wurtz-stannite MgCu2SiS4 by HISS → computed largest Eg near the Fermi energy 3.745 eV, computed E_gap (HOMO-LUMO) 3.745 eV; vs expt.: band gap 3.2 eV (powder, UV/Vis/NIR diffuse reflectance)
TiV2Ru (1 1 0) surface (No. 216), t_film = 6.4 Å by HSE → electronic DOS in a window of about ±0.2 eV centered on the Fermi energy 0.972 states/eV per atom
ilmenite LiNbO3 by r²SCAN+D3(BJ)-ATM → computed largest Eg near the Fermi energy 4.427 eV, computed E_gap (HOMO-LUMO) 4.427 eV; vs expt.: LiNbO3 (R3c): band gap 4.0 eV (approximate)
In2GaAl3As6 (No. 157), neutral hydrogen at an interstitial site (H_i), 36-atom host supercell, chemical potentials taken from the elemental phases by GGA-PBEsol (remark: doubtful) → energy of formation 1.61 eV
TaNb6Mo2 (C2/m), (100) surface, 9.7 Å film by r²SCAN+SOC → workfunction 3.77 eV
CdPbAsP (0 1 0) surface (No. 9), t_film = 8.6 Å by r²SCANh → computed bandgap 1.07 eV
gamma′-Ni3Al, lithium-on-aluminum substitution (Li_Al), site fraction 1/8 by HSE → electronic DOS in a window of about ±0.4 eV centered on the Fermi energy 0.243 states/eV per atom, spin polarization ratio near the Fermi energy -16.06 %, total magnetic moment per cell 9.711 Bohr magnetons, maximum local spin moment 0.547 Bohr magnetons
Sc2Ni4GaGe3 (No. 115), indium-on-germanium substitution (In_Ge) (4-fold site), site fraction 1/12 by HSE → electronic DOS in a window of about ±0.4 eV centered on the Fermi energy 0.479 states/eV per atom
CsVCl6 (1 1 0) surface (No. 216), t_film = 7.1 Å by BEEF-vdW → IP 7.44 eV
MnP-type PdSi (Pnma), (110) surface, 5.8 Å film by HSE → workfunction 4.78 eV
beta-CsBiS2 by HSE12s → computed bandgap 2.35 eV; vs expt.: band gap 1.43 eV (β, CsSbS2 type)
RbTlClBr (No. 123), neutral rubidium interstitial (Rb_i), 32-atom simulation cell by r²SCAN → largest displacement of a host atom 1.124 Å
In3GaAlAs3Sb2 (Cm) by MACE-MPA-0+D3(BJ) (machine-learned potential) → G_Hill 19.98 GPa, Hill Young's modulus EH 53.32 GPa, maximum phonon frequency at Γ (simulation cell) 335.2 cm^-1, enthalpy of mixing ΔH_mix from the R3m end members Ga4AlAs3Sb2 and In4AlAs3Sb2 6.714 meV per atom, Hill-averaged Poisson ratio 0.334, Vickers hardness HV from an empirical formula 3.017 GPa
Nb2WSi6 (C222), Al substituting for Si (next to 2 Nb, 9 Si and 3 W), 16.7% Al by LDA (VWN) → electronic DOS in a window of about ±0.4 eV centered on the Fermi energy 0.329 states/eV per atom
Ag5BiTe6 (C2/m), (010) surface, 6.2 Å film by r²SCAN → electronic DOS in a window of about ±0.2 eV centered on the Fermi energy 0.768 states/eV per atom
CaYZn4 (No. 71), neutral yttrium vacancy (V_Y), 24-atom simulation cell by r²SCAN → average displacement of first-nearest-neighbor atoms away from the defect site -0.015 Å, largest displacement of a host atom 0.089 Å
α-GeTe (No. 160), beryllium-on-germanium substitution (Be_Ge), site fraction 1/16 by GGA-PBEsol → substitutional energy 0.39 eV
Cr2CoB2 (1 0 1) surface (No. 127), t_film = 7.8 Å by r²SCAN → ⟨dNN⟩ 1.998 Å, distance between the top and bottom atomic planes of the slab 7.346 Å, minimum interatomic distance 1.732 Å
HfTi2SiC4 (11-20) surface (No. 156), t_film = 8.4 Å by HISS → computed bandgap 1.71 eV
Ca3MnGa3Ge2, thin (10-10)-oriented layer, about 12 Å thick, orientation given in the ordered crystal's axes, with yttrium in place of the outermost calcium by GGA-PBEsol → electronic DOS in a window of about ±0.2 eV centered on the Fermi energy 0.496 states/eV per atom, spin polarization ratio near the Fermi energy -41.56 %, maximum local spin moment 3.218 Bohr magnetons
Na7PbLi8S8 (No. 8), middle dopant pair by GGA-PBEsol → E_int of the pair (< 0 for attraction) -0.751 eV
AgZn3GaS5 (No. 1) by DD-PBE0 → computed largest Eg near the Fermi energy 2.968 eV, computed E_gap (HOMO-LUMO) 2.968 eV
TaW3Mo8 (0 0 1) surface (No. 71), t_film = 4.7 Å by HSE → computed bandgap 0.00 eV
FePt5 (P-62m) by SevenNet-0 (machine-learned potential) → formation energy per atom -0.05 eV per atom
Cd2SnO4 (Pbam), Re substituting for Sn, 1 in 4 by mTASK → total magnetic moment per cell 3 Bohr magnetons
Bi2Se3 (1 0 0) surface (No. 11), t_film = 21.7 Å by r²SCAN → IP 5.76 eV
Y2Cu4SnGe3 (C222) by DFT-LDA → electronic DOS in a window of about ±0.4 eV centered on the Fermi energy 0.324 states/eV per atom
Ca6RuO8 (No. 139), neutral ruthenium antisite on the calcium site (Ru_Ca), 30-atom host supercell, chemical potentials taken from the elemental phases by GGA-PBEsol → energy of formation 6.14 eV
TaPd6Al (No. 123), neutral tantalum antisite on the aluminum site (Ta_Al), 32-atom host supercell, chemical potentials taken from the elemental phases by LAK (remark: doubtful: it includes the strain energy of another functional's geometry) → energy of formation 2.08 eV
Al5N3O3 (Pmm2), F substituting for O (2-fold site), 1 in 12 by r²SCAN → substitutional energy 1.85 eV
MnAg3Se4 (1 0 0) surface (No. 121), t_film = 8.8 Å by GGA-PBEsol → net magnetization 0.26 μB per atom
Ca3Cu2Mn2As4 (No. 164), zinc-on-arsenic substitution (Zn_As) (3-fold site), site fraction 1/12 by r²SCAN → substitutional energy 3.12 eV